Calculated properties

Q: What does hybrid DFT (HSE06) give for Sc₂ZnS₄ thiospinel?
A: The theoretical smallest direct gap is 1.57 eV.
As measured, it has a band gap of 2.1 eV (powder, 300 K, optical).

Q: What does hybrid DFT (HSE06) give for half-Heusler AgMgAs?
A: The theoretical smallest direct gap is 0.14 eV, the ρ is 5.50 g/cm³ and the energy relative to competing phases is 12 meV/atom.

Task: estimate the hybrid DFT (HSE06) result for Cd₃CaO₄ (Pm3̄m, cubic).
Answer: theoretical smallest direct gap 2.49 eV

Q: What does hybrid DFT (HSE06) give for Cd(OH)F (Pmn21)?
A: The theoretical smallest direct gap is 3.81 eV.

Q: What does hybrid DFT (HSE06) give for RhPoBr (C2/m, monoclinic)?
A: The theoretical smallest direct gap is 1.42 eV.

Q: What does hybrid DFT (HSE06) give for MnNaP (P4/nmm, tetragonal)?
A: The theoretical smallest direct gap is 2.12 eV.

Q: What does hybrid DFT (HSE06) give for lead bismuth oxyiodide (PbBiO₂I) (C2/m, monoclinic)?
A: The theoretical smallest direct gap is 2.85 eV and the ρ is 8.37 g/cm³.

Q: What does hybrid DFT (HSE06) give for CsP₄N₇ (Pnma, orthorhombic)?
A: The theoretical smallest direct gap is 5.31 eV.

Q: What does hybrid DFT (HSE06) give for NbDyPb₂O₆ (R3, rhombohedral) (remark: 4f levels left out)?
A: The theoretical smallest direct gap is 4.05 eV.

Task: estimate the hybrid DFT (HSE06) result for Tl₂HgSe₂O₆ (R3̄m, rhombohedral).
Answer: theoretical smallest direct gap 3.38 eV

Q: What does hybrid DFT (HSE06) give for Zr₅Ba₅Ge₂S₁₉ (P2₁, monoclinic)?
A: The theoretical smallest direct gap is 1.86 eV.

Q: What does r²SCAN+rVV10 give for ZrCl3 (C2/m)?
A: The theoretical smallest direct gap is 0.74 eV.

Task: estimate the hybrid DFT (HSE06) result for PaLuO₄ (R3̄m, rhombohedral).
Answer: theoretical smallest direct gap 4.90 eV and theoretical E_g (with SOC) 4.67 eV

Q: What does HSE06+D3 give for Sn₂CsBr₅ (I4/mcm, tetragonal)?
A: The theoretical smallest direct gap is 3.28 eV, the ρ is 4.89 g/cm³ and the energy relative to competing phases is -21 meV/atom.
In the lab, it shows an optical gap of 3.3 eV (powder, diffuse reflectance).

Task: estimate the hybrid DFT (HSE06) result for BaSi2Se5 (Fd-3m).
Answer: theoretical smallest direct gap 2.90 eV

Q: What does hybrid DFT (HSE06) give for gold monocyanide (AuCN) (P6mm, hexagonal)?
A: The theoretical smallest direct gap is 2.21 eV.

Q: What does hybrid DFT (HSE06) give for KYTe2 (R-3m)?
A: The theoretical smallest direct gap is 3.03 eV, the ρ is 4.46 g/cm³ and the energy relative to competing phases is -142 meV/atom.

Task: estimate the hybrid DFT (HSE06) result for RbInO₄H₄ (C2, monoclinic).
Answer: theoretical smallest direct gap 5.33 eV

Task: estimate the hybrid DFT (HSE06) result for Sn₂Bi₂Se₅ (C2/m, monoclinic).
Answer: theoretical smallest direct gap 0.82 eV

Task: estimate the hybrid DFT (HSE06) result for CuI₃ (Cm, monoclinic).
Answer: theoretical smallest direct gap 1.41 eV

Q: What does hybrid DFT (HSE06) give for InK₂BrCl₂ (Immm, orthorhombic)?
A: The theoretical smallest direct gap is 3.57 eV.

Task: estimate the hybrid DFT (HSE06) result for MoRb₃N₃ (C2/m, monoclinic).
Answer: theoretical smallest direct gap 2.36 eV

Task: estimate the hybrid DFT (HSE06) result for BiCuSCl2 (Cmcm).
Answer: theoretical smallest direct gap 1.70 eV, ρ 5.56 g/cm³ and energy relative to competing phases 28 meV/atom
As measured, it has a band gap of 1.44 eV (polycrystal, optical transmission).

Q: What does hybrid DFT (HSE06) give for Li6BeO4 (P42/nmc)?
A: The theoretical smallest direct gap is 7.15 eV.

Task: estimate the r²SCAN+rVV10 result for Sn₆MgLi₁₀F₃₆ (P312, trigonal).
Answer: theoretical smallest direct gap 6.41 eV

Task: estimate the r²SCANh result for NaPSe₂ (Pm, monoclinic).
Answer: theoretical smallest direct gap 0.51 eV and ρ 3.54 g/cm³

Task: estimate the DFT (r2SCAN) result for Li6AgBiO6 (R-3m).
Answer: theoretical smallest direct gap 1.25 eV

Task: estimate the hybrid DFT (HSE06) result for Li2GeI4 (P-3m1).
Answer: theoretical smallest direct gap 2.96 eV and theoretical E_g (with SOC) 2.51 eV

Q: What does hybrid DFT (HSE06) give for K2NbO3(OH) (Cc)?
A: The theoretical smallest direct gap is 4.11 eV.

Q: What does HSE06+D3 give for Ba₄SbTe₂F₇ (R3m, rhombohedral)?
A: The theoretical smallest direct gap is 1.87 eV, the ρ is 5.49 g/cm³ and the energy relative to competing phases is 43 meV/atom.

Task: estimate the hybrid DFT (HSE06) result for AcNa₃I₆ (C2, monoclinic).
Answer: theoretical smallest direct gap 4.73 eV

Task: estimate the hybrid DFT (HSE06) result for CdCs₂H₄ (I4/mmm, tetragonal).
Answer: theoretical smallest direct gap 3.04 eV